crystal  space group  system  functional  remark  computed energy band gap [eV]  expt.
Li2CaTiO4  I-42m, tetragonal  -  evGW0  -  7.84  -
LaCdPSe  P3m1  -  r2SCAN+rVV10  -  1.82  -
PrLuO3  Pnma, orthorhombic  -  HSE06 hybrid DFT  4f levels left out  6.17  -
CaLu2ZrSeS5  P1, triclinic  -  DD-r2SCANH with spin-orbit coupling  -  3.07  -
Na2SrO2  P-3m1, trigonal  -  r2SCAN meta-GGA  -  3.44  -
Ba3NiO5  I4/mcm  -  r2SCAN meta-GGA  -  0.00  -
TlPbCl3  Pnma, orthorhombic  -  HSE06 hybrid DFT  -  3.49  -
CdAlSbS  R3m, rhombohedral  -  HSE06+D3  -  1.10  -
Ce3CdAlS7  P63, hexagonal  -  HSE06 hybrid DFT  -  3.23  -
MgSi2C2  R-3m, rhombohedral  -  HSE06 with spin-orbit coupling  -  0.87  -
Bi2O3  Fd-3m, cubic  no spin  HSE06 hybrid DFT  -  4.08  Bi2O3 (δ): band gap = 2.75 eV (indirect)
open-framework Si (Si24)  -  -  r2SCAN meta-GGA  -  0.70  band gap = 1.29 eV (powder, optical absorption edge)